{"compound": "MgPbSn", "space_group": "R3m, no. 160", "method": "r2SCAN", "average volume per atom [Å³/atom]": 29.0}
{"compound": "SrHgSi", "space_group": "P63/mmc", "method": "r2SCAN", "magnetization M [μB/atom]": 0.00}
{"compound": "SrSnSeS", "space_group": "P4mm, no. 99", "method": "r2SCAN+rVV10", "magnetization M [μB/atom]": 0.00}
{"compound": "RaPdPtO₄", "space_group": "Pnma, no. 62", "method": "r2SCAN", "average volume per atom [Å³/atom]": 16.1}
{"compound": "Sn₆SiO₈", "space_group": "F4̄3m, no. 216", "method": "r2SCAN+rVV10", "average volume per atom [Å³/atom]": 18.1, "experiment": "Sn6SiO8 (P63mc): volume = 18.77 Å³/atom (diffraction)"}
{"compound": "Hf₂N₂Se", "space_group": "P6₃/mmc, no. 194", "method": "r2SCAN+rVV10", "formation energy from the elements [eV/atom]": -1.95}
{"compound": "LaAuSe₂", "space_group": "Pbcm, no. 57", "method": "r2SCAN", "average volume per atom [Å³/atom]": 25.3}
{"compound": "Ba₃TeO₆", "space_group": "P2₁/c, no. 14", "method": "r2SCAN", "volumetric mass density [g/cm3]": 6.38, "formation energy with respect to competing phases [meV/atom]": -135, "cohesive energy [eV/atom]": 5.04}
{"compound": "RbKWO₄", "space_group": "Cm, no. 8", "method": "r2SCAN", "magnetization M [μB/atom]": 0.00}
{"compound": "Bi₃SnIF", "space_group": "P3̄m1, no. 164", "method": "r2SCAN+rVV10", "calculated energy band gap [eV]": 0.00}
{"compound": "RbK₂PtGe₄", "space_group": "Pmmn, no. 59", "system": "wavelength: 633, thickness: 10", "method": "r2SCAN+rVV10, for the best-conducting or the mean polarisation", "remark": "above a zero of ε1 at 1.08 eV that is too damped to count", "energy of the first plasmon for the polarisation of highest conductivity or averaged over polarisations [eV]": 4.23}
{"compound": "YGaO", "space_group": "Cmcm, no. 63", "method": "r2SCAN+rVV10", "formation energy from the elements [eV/atom]": -2.31}
{"compound": "ZrCl₃", "space_group": "P6₃/mcm, no. 193", "method": "r2SCAN+rVV10", "volumetric mass density [g/cm3]": 3.13, "experiment": "ZrCl3 (phase not stated): density = 3.05 g/cm³"}
{"compound": "RuB", "space_group": "P6̄m2, no. 187", "method": "r2SCAN, from the optical spectrum", "plasma frequency ω_p of the free electrons [eV]": 5.98}
{"compound": "NbO₂(ClO₂)", "space_group": "Pc, no. 7", "method": "r2SCAN+rVV10", "remark": "without LO-TO splitting", "top zone-centre optical mode [cm^-1]": 916}
{"compound": "TiMoSn", "space_group": "Cmcm, no. 63", "method": "r2SCAN", "formation energy with respect to competing phases [meV/atom]": 88, "density of states at the Fermi energy [per eV per atom]": 0.43}
{"compound": "KSrH₃", "space_group": "R3c, no. 161", "method": "r2SCAN", "calculated energy band gap [eV]": 3.53}
{"compound": "BaHoCu₂O₅", "space_group": "P4/mmm, no. 123", "method": "derived from VASP (r2SCAN) and from harmonic phonons (PBEsol)", "volumetric heat capacity at 298 K (PBEsol, harmonic approximation) [MJ/(m³·K)]": 2.86}
{"compound": "CsKLiGaF₆", "space_group": "F4̄3m, no. 216", "method": "PBEsol", "static ε_r": 16.9}
{"compound": "Cs₃Tl₄Ca₂Cl₁₁", "space_group": "Imm2, no. 44", "method": "r2SCAN", "volumetric mass density [g/cm3]": 3.87, "formation energy with respect to competing phases [meV/atom]": 47, "cohesive energy [eV/atom]": 3.40}
{"compound": "ordered In₀.₅Ga₀.₅Te", "space_group": "R3m, no. 160", "method": "r2SCAN", "average volume per atom [Å³/atom]": 35.4}
{"compound": "SrAu", "space_group": "Pm-3m", "method": "r2SCAN, from the optical spectrum", "plasma frequency ω_p of the free electrons [eV]": 6.18}
{"compound": "CaMn₂As₂", "space_group": "P3̄m1, no. 164", "system": "transition: Néel", "method": "r2SCAN fit to orders", "Curie-Weiss temperature from energy mapping [K]": -2110}
{"compound": "CsGeVO₄", "space_group": "P3m1, no. 156", "method": "r2SCAN+rVV10", "volumetric mass density [g/cm3]": 3.82, "cohesive energy [eV/atom]": 5.26}
{"compound": "K₂SiAs₂", "space_group": "Ibam, no. 72", "method": "r2SCAN+rVV10", "static ε_r": 9.3}
{"compound": "Rb₂O", "space_group": "Pnma, no. 62", "method": "an optimally tuned hybrid (PBE-based)", "tuned short-range Fock exchange fraction α [%]": 22.3, "Wannier function spread (tuning orbital) [Å²]": 1.77}
{"compound": "Hg₂GeO₄", "space_group": "Fddd, no. 70", "method": "r2SCAN", "average volume per atom [Å³/atom]": 14.8, "experiment": "volume = 14.35 Å³/atom (diffraction)"}
{"compound": "La₂ThBe₃Si₃", "space_group": "P6₃/mcm, no. 193", "method": "r2SCAN+rVV10", "magnetization M [μB/atom]": 0.00}
{"compound": "BaAlH5", "space_group": "Pna21", "method": "r2SCAN", "magnetization M [μB/atom]": 0.00}
{"compound": "Ga₃Si₅P₂", "space_group": "R3̄m, no. 166", "method": "PBEsol, at 300 K with vibrations", "vibrationally corrected PBEsol equilibrium volume at 300 K [Å³/atom]": 20.48}
{"compound": "AgCuI₂", "space_group": "P4̄m2, no. 115", "method": "r2SCAN+D4", "average volume per atom [Å³/atom]": 30.6}
{"compound": "GeF₄", "space_group": "I4̄3m, no. 217", "method": "r2SCAN", "volumetric mass density [g/cm3]": 3.15, "formation energy with respect to competing phases [meV/atom]": -601, "cohesive energy [eV/atom]": 4.01, "experiment": "density = 3.148 g/cm³ (solid)"}